With r²SCAN, we obtain for Nb3Mo3SnGe (R3) a density of states within about 0.2 eV of the Fermi level of 0.381 states/eV per atom, a shear modulus (Hill average) of 107.0 GPa, a Young's modulus (Hill average) of 274.1 GPa, an elastic constant C11 of 347.8 GPa, an elastic constant C12 of 135.1 GPa and an elastic constant C13 of 146.6 GPa.
Calculations on OTi6 (#162) with PBEsol+DMFT yield a largest lasting moment of a d shell in the paramagnet of 0.111 μB, a largest instantaneous moment of a d shell of 1.648 μB and a mass enhancement of the quasiparticles of 1.251.
Calculations on Mg3IrO6 (R-3) (+2% biaxial strain in the (0001) plane) with MACE-MPA-0 (machine-learned potential) yield an energy relative to the unstrained cell of 5.409 meV/atom and a mean in-plane stress, positive in tension of 3.788 GPa.
Calculations on SrGd2Sc2O7 (I4/mmm) with PBE+U yield a lattice constant a of 4.052 Å and a lattice constant c of 20.36 Å.
Calculations on Ge4S2SeTe (#160) with PET-OMat-S (machine-learned potential) yield a formation energy of -0.17 eV per atom.
Calculations on ClISn (#62) with r²SCAN+rVV10 yield a theoretical band gap of 2.73 eV.
With r²SCAN, we obtain for Cd2GeO4 (#55) a transverse speed of sound in a polycrystal of 2.830 km/s and an elastic Debye temperature of 418.3 K.
With PBEsol, we obtain for Pt5Rh (#65) a lowest optical phonon at the zone centre (negative if imaginary) of 106.6 cm⁻¹.
Calculations on HfS8SnV2 (#10) with rVV10 yield a density of 4.396 g/cm³, a mean distance to the nearest neighbour of 2.447 Å, a lattice constant a of 6.227 Å, a lattice constant b of 3.508 Å, a lattice constant c of 11.34 Å and a β of the conventional cell of 90.32 °.
With r²SCAN, we obtain for As6CdGe4Sb2Zn3 (#1) a density of 5.436 g/cm³, a mean distance to the nearest neighbour of 2.482 Å, a lattice constant a of 7.062 Å, a lattice constant b of 7.099 Å, a lattice constant c of 8.291 Å and a mean distance from the Ge site to its 4 nearest neighbours of 2.502 Å.
Calculations on BrHOPb (#186) with MGGAC yield a hole mass (harmonic mean over directions) of 1.660 m_e.
With r²SCAN, we obtain for Cr2Hf4IrRh (#123) a magnetic moment of 0.26 μB per atom.
With PET-OMat-S (machine-learned potential), we obtain for GaSe2Te2TlZn (#5) (in the ZnInGaSe2Te2 lattice) a bulk modulus of 29 GPa.
Calculations on Br3Cd (#5) with r²SCAN (remark: doubtful: it relaxed to a cell whose proportions differ from the given one's by over 8%) yield a volume of 35.1 Å³ per atom.
Calculations on A15 IrTi3 with LDA (remark: doubtful: it includes the strain energy of another functional's geometry) yield a formation energy of -0.58 eV per atom.
With PBEsol, we obtain for CuAu-type GaInP2 ((001)-plane biaxial strain: -1.2%) an electron effective mass of 0.08 electron masses. Experimentally, GaInP2 (alloy, F-43m) has an electron mass of 0.092 m_e (film, optically detected cyclotron resonance).
With r²SCAN, we obtain for Co2La3N6 (#139) a density of 7.107 g/cm³, a mean distance to the nearest neighbour of 2.067 Å, a lattice constant a of 3.782 Å, a lattice constant c of 20.21 Å and a mean distance from the Co site to its 5 nearest neighbours of 1.911 Å.
Calculations on Se10Sn3V2 (#164) (under an applied pressure of 4 GPa) with HLE17 (remark: doubtful: the run may have ended in a false, metastable or unconverged electronic or spin state) yield a magnetic moment of 0.15 μB per atom.
Calculations on CuNi4Pt5 (#123) with MACE-MPA-0 (machine-learned potential) yield a formation energy of -0.10 eV per atom.
Calculations on TiMn4Mo5 (P4/mmm) with PBEsol yield a transverse speed of sound in a polycrystal of 2.260 km/s and an elastic Debye temperature of 320.6 K.
With PBEsol, we obtain for LiO6Ti2Y (#146) (remark: doubtful) a hole mass (harmonic mean over directions) of 6.502 m_e.
With r²SCAN+D3(BJ), we obtain for S4Se6SiSn4 (#156) an electron effective mass of 0.55 electron masses.
Calculations on VGe2 (P6222) with PBEsol yield a volume of 14.3 Å³ per atom.
Calculations on IrO12Y6 (#148) (+3% strain applied along the [0001] axis) with optPBE-vdW yield a magnetic moment of 0.16 μB per atom.
Calculations on Ag3Au2Y3 (#189) with PBEsol yield a formation energy of -0.56 eV per atom.
With B3PW91, we obtain for BaLi2O4Si (#121) (+2% biaxial strain in (100), no Poisson relaxation) an onset of strong absorption (10 per μm) of 7.702 eV, a reflectance at 589 nm of 6.459 %, a refractive index at 589 nm of 1.681, an extinction coefficient at 589 nm of 0.000, a refractive index at 193 nm of 1.906 and an extinction coefficient at 193 nm of 0.000.
Calculations on NbW (#38) with PBEsol yield a density of states within about 0.2 eV of the Fermi level of 0.615 states/eV per atom.
Calculations on CdO4Sn3 (#166) with r²SCAN yield a density of states within about 0.4 eV of the Fermi level of 0.104 states/eV per atom.
With rVV10, we obtain for C3H9ClPb (#11) (under an applied pressure of 4 GPa) a volume of 9.3 Å³ per atom.
Calculations on CdO10V4 (#38) (-0.75% strain applied along the [001] axis) with PBEsol+DMFT yield a largest lasting moment of a d shell in the paramagnet of 1.019 μB and a largest instantaneous moment of a d shell of 1.622 μB.
With HSE06+D3(BJ), we obtain for Pt3S3Se7Ti2 (#156) (sheared by +5.4% between the [11-20] and [1-100] axes) a density of states within about 0.4 eV of the Fermi level of 0.108 states/eV per atom.
Calculations on BeHg3S4 (#215) (under an applied pressure of 0.5 GPa) with HSE06 yield a volume of 22.3 Å³ per atom.